{"compound": "LiScSSe", "space_group": "#156", "method": "mBEEF", "theoretical band gap Eg [eV]": 2.28}
{"compound": "PtMn", "space_group": "P4/mmm", "system": "+1.6% uniaxial strain along [001], other dimensions held", "method": "MVS", "theoretical band gap Eg [eV]": 0.00, "lab value": "unstrained PtMn (P4/mmm): band gap = 0 eV (metallic, no gap)"}
{"compound": "K2ScO6Cl", "space_group": "Fm-3m", "method": "evGW0@r²SCAN", "theoretical band gap Eg [eV]": 3.34}
{"compound": "Hf5ZrAs8", "space_group": "#82", "method": "HSE", "theoretical band gap Eg [eV]": 0.00}
{"compound": "Mg5S4Te", "space_group": "I-4m2", "system": "+2% biaxial strain in the (001) plane", "method": "LDA (VWN)", "theoretical band gap Eg [eV]": 1.67}
{"compound": "Ru3PdAl4", "space_group": "#47", "method": "r²SCAN", "theoretical band gap Eg [eV]": 0.00}
{"compound": "BaZrRhAl", "space_group": "#216", "method": "GGA-PBEsol", "theoretical band gap Eg [eV]": 0.00}
{"compound": "LaY3PSbBi2", "space_group": "Pm", "method": "GGA-PBEsol", "theoretical band gap Eg [eV]": 0.00}
{"compound": "MnCoNi10", "space_group": "#12", "method": "HSE", "theoretical band gap Eg [eV]": 0.00}
{"compound": "NiZrF6", "space_group": "#225", "system": "biaxially strained by -0.75% in the (001) plane", "method": "PBE0-1/3", "theoretical band gap Eg [eV]": 9.00}
{"compound": "CuCNO", "space_group": "#186", "method": "TASK", "theoretical band gap Eg [eV]": 2.57}
{"compound": "Pt2CuGa", "space_group": "#65", "method": "HSE", "theoretical band gap Eg [eV]": 0.00}
{"compound": "NiCuIn4", "space_group": "P4/mmm", "system": "on the lattice of NiAgIn4", "method": "HSE12s+SOC", "theoretical band gap Eg [eV]": 0.00}
{"compound": "ZnTlAlSe3Te", "space_group": "#1", "system": "-1.5% equibiaxial strain in (001), other strain components zero", "method": "evGW@r²SCAN", "theoretical band gap Eg [eV]": 1.54}
{"compound": "Y2ZnGeO6", "space_group": "#148", "method": "DFT-LDA", "theoretical band gap Eg [eV]": 3.90}
{"compound": "NaInH4", "space_group": "Cmcm", "method": "r²SCAN+D3(BJ)", "theoretical band gap Eg [eV]": 4.61}